Computed values

DFT (PBEsol) gives YIn3 (P63/mmc) a mean atomic volume of 23.9 Å3/atom. Measurements on YIn3 (Pm-3m) find a volume of 24.33 Å³/atom (diffraction). DFT (r2SCAN) predicts that K4SiGeP4 (I222, orthorhombic) has a lattice parameter along the a axis of 6.216 Å, a b-axis length of 6.871 Å, a c of 13.02 Å, a mass density of 2.276 g cm⁻³, a mean nearest-neighbor separation of 2.711 Å and a shortest Ge–X distance (X in the first shell) of 2.347 Å. r²SCAN+D3(BJ)+SOC predicts that MgZnSeTe (Cc, monoclinic) has a mean atomic volume of 27.2 Å3/atom. RS-DDH predicts that CsNaCdS2 (P3m1, trigonal) has a calculated smallest direct gap of 2.590 eV. optB86b-vdW gives Zr2TiAu (P4/mmm, tetragonal) ((100)-plane biaxial strain: +1.6%) a mean atomic volume of 20.0 Å3/atom. DFT (PBEsol) gives Pb4Cd2Se5Te (P-3m1) (+0.75% biaxial strain in the (0001) plane) an energy difference ΔE with respect to the unstrained lattice of 0.748 meV/atom and a mean in-plane stress σ_∥ (positive = tensile) of 0.587 GPa. DFT (r2SCAN) predicts that VMoSi3Ge (Cm, monoclinic) ((100)-plane biaxial strain: +4.5%) has a density of states N(E) averaged over approximately E_F ± 0.2 eV of 0.366 states/eV per atom, an energy difference ΔE with respect to the unstrained lattice of 63.52 meV/atom and a mean in-plane stress σ_∥ (positive = tensile) of 15.42 GPa. PBEsol+D3(BJ) predicts that AgHgPS4 (Pc, monoclinic) has a calculated electronic band gap of 1.45 eV. Measurements on AgHgPS4 (Pc) find a band gap of 2.63 eV (optical band gap). DFT (PBEsol) predicts that Ce2N2Se (P-3m1, trigonal) (under biaxial strain of -3% in the (0001) plane, other dimensions fixed) has a calculated electronic band gap of 0.76 eV. DFT (r2SCAN) gives HfZr3Ga2 (Fmm2, orthorhombic) a mean atomic volume of 20.2 Å3/atom. N12 predicts that IrIn2 (Fm-3m) has a lowest Γ-point phonon frequency excluding acoustic modes (imaginary reported as negative) of 144.6 1/cm. SOGGA gives MgHgTe2 (Amm2) an E_f of -0.38 eV/atom.